## δ-Gd6UO12
PBEsol+SOC results
net magnetic moment μ: 2.20 μB per atom

## ZnGeO3 (space group R32)
DFT-r2SCAN results
Hill-averaged shear modulus G_H: 79.08 GPa
polycrystalline Young's modulus (Hill): 210.9 GPa
elastic stiffness coefficient c11: 340.0 GPa
elastic stiffness coefficient c12: 192.1 GPa
elastic stiffness coefficient c13: 119.1 GPa

## UCoAl4 (space group P-62m)
DFT-PBEsol results
net magnetic moment μ: 0.27 μB per atom

## Ca5Pt2Sn (space group I4/mcm), keeping the Sr5Pt2Sn lattice
DFT-HSE06 results
average DOS within approximately ±0.4 eV of the Fermi level: 0.427 states/eV per atom

## CuMn2InS4 (space group I-42m)
r2SCAN+rVV10 results
maximum spin magnetic moment on a single atom: 4.303 μ_B

## BaSiO3 (space group R-3m), +1.5% biaxial strain parallel to (0001)
DFT-HSE06 results
calculated smallest direct gap: 5.266 eV
directional harmonic mean hole mass ⟨1/m_h*⟩⁻¹: 1.788 m_e
average in-plane stress (σ_xx + σ_yy)/2 (tensile > 0): 5.054 GPa

## ZrSe3 (space group Cmcm), keeping the TiSe3 lattice
mBEEF results
average DOS within approximately ±0.2 eV of the Fermi level: 0.120 states/eV per atom

## Hf3Ni3Ge2Si (space group P-62m), +3.6% biaxial strain in the (10-10) plane, other dimensions held
DFT-r2SCAN results
average nearest-neighbor distance ⟨d_NN⟩: 2.565 Å
d_min(Ni–first shell): 2.479 Å
distance from Ni to its farthest first-shell neighbor: 3.103 Å

## MgZnHg2Te4 (space group I-42m), +3% biaxial strain in the (001) plane
MACE-MPA-0 (machine-learned potential) results
atomic volume: 35.2 Å3/atom

## Ti6AlGa2N3 (space group C2/m)
PET-MAD-S 1.6 (machine-learned potential) results
lowest zone-center optical phonon frequency (negative if imaginary): 124.0 cm-1

## RuNiPtGa (space group F-43m), keeping the RuNiPtAl lattice
SOGGA results
calculated band gap: 0.00 eV

## KTlBiH (space group P3m1)
r2SCAN+D3(BJ) results
atomic volume: 28.9 Å3/atom

## KAuPSe3 (space group C2/m), ε = +2.4% along [100], all other strain components zero
DFT-r2SCAN results
calculated smallest direct gap: 1.369 eV
lab value: unstrained KAuPSe3 (C2/m): band gap = 1.93 eV (powder, 295 K, diffuse reflectance absorption edge)

## Cs3KRb2O6 (space group Imm2)
DFT-HSE06 results
calculated smallest direct gap: 3.217 eV
directional harmonic mean hole mass ⟨1/m_h*⟩⁻¹: 2.145 m_e

## Ni5TlAs (space group P4/mmm)
DFT-PBEsol results
calculated band gap: 0.00 eV

## FeHfF6 (space group R-3)
DFT-PBEsol results
average DOS within approximately ±0.2 eV of the Fermi level: 0.930 states/eV per atom
near-E_F spin polarization: -100 %
maximum spin magnetic moment on a single atom: 3.599 μ_B

## ScMgAg2Au3 (space group C2)
N12 results
formation energy per atom: -0.29 eV/atom

## SrCo2O3 (space group Cmmm)
DFT-r2SCAN results
formation energy per atom: -1.64 eV/atom

## Co2Ag2CuNi (space group C2/m)
DFT (LDA) results
net magnetic moment μ: 0.61 μB per atom

## Na2H4InO4Br (space group P4/nmm)
DFT (LDA) results
remark: doubtful: it includes the strain energy of another functional's geometry
formation energy per atom: -1.51 eV/atom

## LaH2Cl (space group R-3m)
DFT (LDA) results
calculated band gap: 2.02 eV

## NbRu4Al3 (space group Cmmm), +0.8% biaxial strain in the (100) plane
DFT-r2SCAN results
average DOS within approximately ±0.2 eV of the Fermi level: 0.424 states/eV per atom
energy difference ΔE with respect to the unstrained lattice: 2.430 meV/atom
average in-plane stress (σ_xx + σ_yy)/2 (tensile > 0): 3.473 GPa

## CuAl2-type Cr2B, +2% biaxial strain parallel to (001)
WC results
calculated band gap: 0.00 eV
lab value: unstrained Cr2B (tetragonal, I4/mcm): band gap = 0 eV (metallic, no gap)

## PuGa3 (space group Pm-3m)
PET-OMat-S (machine-learned potential) results
Hill-averaged shear modulus G_H: 39.99 GPa
polycrystalline Young's modulus (Hill): 99.31 GPa
highest phonon frequency at q = 0 for the cell used in the calculation: 170.0 cm-1
Hill-averaged Poisson ratio: 0.241
polycrystalline longitudinal sound velocity: 3.497 km s⁻¹
transverse sound velocity v_t of the polycrystalline aggregate: 2.041 km s⁻¹

## ordered Zr1.5Ti1.5Pb (space group P-6m2)
DFT-HSE06 results
calculated band gap: 0.00 eV

## SnP (space group P-3m1)
rev-vdW-DF2 results
Hill-averaged shear modulus G_H: 26.58 GPa
polycrystalline Young's modulus (Hill): 65.95 GPa
elastic stiffness coefficient c11: 100.6 GPa
elastic stiffness coefficient c12: 30.18 GPa
elastic stiffness coefficient c13: 24.01 GPa
elastic stiffness coefficient c33: 48.85 GPa

## NaAlO2 (space group P6_3/mmc)
DFT-r2SCAN results
remark: doubtful
directional harmonic mean hole mass ⟨1/m_h*⟩⁻¹: 1.102 m_e

## InGa3P4 (space group P3m1)
r2SCAN+rVV10 results
theoretical density: 4.349 g cm⁻³
average nearest-neighbor distance ⟨d_NN⟩: 2.377 Å
cell length a: 3.906 Å
c-axis lattice parameter: 12.94 Å
average distance from the Ga site to its 4 nearest neighbors: 2.377 Å

## Zr2Sn3S4Se6 (space group P3m1)
HSE12s results
calculated band gap: 1.01 eV

## Ti2TaCo (space group I4/mmm)
PET-OMat-S (machine-learned potential) results
elastic stiffness coefficient c44: 65.19 GPa
Hill-averaged Poisson ratio: 0.355
polycrystalline longitudinal sound velocity: 4.884 km s⁻¹
transverse sound velocity v_t of the polycrystalline aggregate: 2.315 km s⁻¹
θ_D^el: 311.6 K

## PdCuAuIn (space group Pmmm)
vdW-DF2 results
atomic volume: 18.6 Å3/atom

## InGeTe2 (space group P4/mmm)
DFT (LDA) results
remark: doubtful: it includes the strain energy of another functional's geometry
formation energy per atom: -0.15 eV/atom